Calculated properties

rhombohedral Fe4NiMgO8 (R3m), -1.6% biaxial strain in the (0001) plane
functional: DFT-r2SCAN
remark: not the ground state
maximum local spin moment: 4.148 μB
average in-plane normal stress (+ tensile, − compressive): -5.292 GPa

Bi$_{2}$FeAlO$_{6}$ (R3)
functional: DFT-PBE
remark: not the ground state; doubtful
electron effective mass: 7.57 m0

TiVO$_{4}$ (Cmmm)
functional: DFT-PBE
heat of formation: -2.65 eV atom⁻¹

CsY$_{2}$CuS$_{4}$ (Cmcm)
functional: DFT-PBEsol
remark: doubtful
orientationally averaged electronic relative permittivity ε$_{r}$,∞: 6.779

tsumoite (BiTe), -3% biaxial strain parallel to (0001), zero out-of-plane strain
functional: PBE+D3(BJ)
average nearest-neighbor distance ⟨d$_{NN}$⟩: 3.058 Å
shortest Te–neighbor distance in the first coordination shell: 3.033 Å
distance from Te to its farthest first-shell neighbor: 3.383 Å

CaHgCl4 (P-4m2)
functional: PBE+D3(BJ)
calculated band-gap energy: 1.43 eV

W4S3Se2Te3 (Pm), +3% biaxial strain in the (001) plane
functional: rev-vdW-DF2
volume: 23.5 Å³ per atom

Fe$_{5}$Co$_{3}$ (Cmmm), -1.5% (001) biaxial strain
functional: DFT-PBE
volume: 11.2 Å³ per atom

zinc-blende ZnS (F-43m)
functional: r²SCANh
calculated band-gap energy: 3.50 eV
experiment: band gap = 3.7 eV (zinc blende)

rhombohedral BaTiO$_{3}$ (R3m), +3% biaxial strain parallel to (0001), zero out-of-plane strain
functional: DFT-HSE06
calculated direct gap E$_{g}$,dir: 4.812 eV
experiment: unstrained BaTiO3 (tetragonal, P4mm): smallest direct gap = 3.05 eV (single crystal, 298 K, from k^2 extrapolation, optical absorption edge)

Ba$_{2}$ScNbO$_{6}$ (P4/mmm), P4/mmm ordered phase, 67% dissimilar pairs
functional: DFT-PBEsol
volume: 13.8 Å³ per atom

monoclinic HfO$_{2}$, +1% (001) biaxial strain
functional: DFT-PBEsol
calculated direct gap E$_{g}$,dir: 3.928 eV
experiment: unstrained HfO2 (monoclinic, P21/c): smallest direct gap = 5.61 eV (powder, 300 K, diffuse reflectance)

LaCoO$_{3}$ (Imma), FM
functional: DFT-PBE
unit cell dimension a: 5.408 Å
lattice parameter b: 7.713 Å
unit-cell parameter c: 5.501 Å
density: 7.117 g/cm³
average nearest-neighbor distance ⟨d$_{NN}$⟩: 2.044 Å
experiment: LaCoO3 (perovskite, R-3c): density = 7.3 g/cm³ (from unit-cell volume)

In$_{3}$P$_{2}$As (I-4m2)
functional: MACE-MPA-0 (machine-learned potential)
remark: without LO-TO splitting
highest-frequency Γ mode without LO–TO splitting: 313 cm^-1

Ag$_{2}$PdP$_{2}$O$_{7}$ (C2/c)
functional: PET-OMat-S (machine-learned potential)
volume: 14.5 Å³ per atom
experiment: volume = 13.71 Å³/atom (293 K, diffraction)

DyTlSeTe (R3m)
functional: DFT-PBE
magnetic moment per atom: 1.21 μB/atom

wurtzite CdTe, [0001] axis strained uniaxially by -1%
functional: DFT-PBE
strain energy: 0.658 meV per atom
applied uniaxial stress (σ > 0 for tension): -0.499 GPa

Sr4Cr6SO16 (C2)
functional: DFT-r2SCAN
maximum local spin moment: 2.770 μB

Ti$_{4}$HfCN$_{4}$ (R3m)
functional: PET-MAD-S 1.6 (machine-learned potential)
arithmetic mean of the Voigt and Reuss shear moduli: 164.0 GPa
Hill-averaged Young's modulus: 403.2 GPa
elastic tensor component C$_{11}$: 460.1 GPa
elastic tensor component C$_{12}$: 140.7 GPa
elastic tensor component C$_{13}$: 152.3 GPa
elastic tensor component C$_{33}$: 424.0 GPa

InAuS3 (Cc)
functional: DFT-PBEsol
volume: 23.1 Å³ per atom

MnFePt (I4mm)
functional: DFT-r2SCAN
magnetic moment per atom: 0.00 μB/atom

ordered K$_{0.5}$Na$_{0.5}$AlTe$_{2}$ (I422), +3% [001] uniaxial strain, lateral dimensions fixed
functional: vdW-DF-cx
strain energy: 6.297 meV per atom
applied uniaxial stress (σ > 0 for tension): 2.082 GPa

TaMoS2Se2, sheet
functional: PET-OMat-S (machine-learned potential)
heat of formation: -0.86 eV atom⁻¹

YCo$_{4}$B (P6/mmm)
functional: DFT-PBE
magnetic moment per atom: 0.63 μB/atom
experiment: saturation moment per atom = 0.442 μB (CeCo4B type, 4.2 K)

ZrTe2, sheet, on the lattice of TiTe2
functional: DFT-PBE
average nearest-neighbor distance ⟨d$_{NN}$⟩: 2.887 Å
thickness d from the bottommost to the topmost atom: 3.819 Å
Zr-site bond length averaged over the 6 nearest neighbours: 2.887 Å

SrTi3O6 (R32)
functional: revPBE
calculated band-gap energy: 0.00 eV

Hf2WMoN4 (C2/m)
functional: DFT-PBEsol
calculated band-gap energy: 0.00 eV

SnGe3C4 (R-3m)
functional: DFT-PBE
heat of formation: 0.63 eV atom⁻¹

Ge2Ga2S5 (P-3m1)
functional: rev-vdW-DF2
volume: 19.3 Å³ per atom

CuPt-type GaAs$_{0.5}$Sb$_{0.5}$, [1-100] axis strained uniaxially by -1%
functional: DFT-PBE
unit cell dimension a: 4.208 Å
unit-cell parameter c: 20.79 Å
density: 5.219 g/cm³
average nearest-neighbor distance ⟨d$_{NN}$⟩: 2.537 Å
shortest Ga–neighbor distance in the first coordination shell: 2.488 Å
distance from Ga to its farthest first-shell neighbor: 2.690 Å

Ge2C3 (R-3m), at 3 GPa
functional: GFN1-xTB (tight binding)
volume: 11.0 Å³ per atom

Cd$_{3}$PBi (Cmme)
functional: PBE+D3(BJ)
remark: doubtful
DOS near E$_{F}$ (about ±0.2 eV): 0.327 states/eV per atom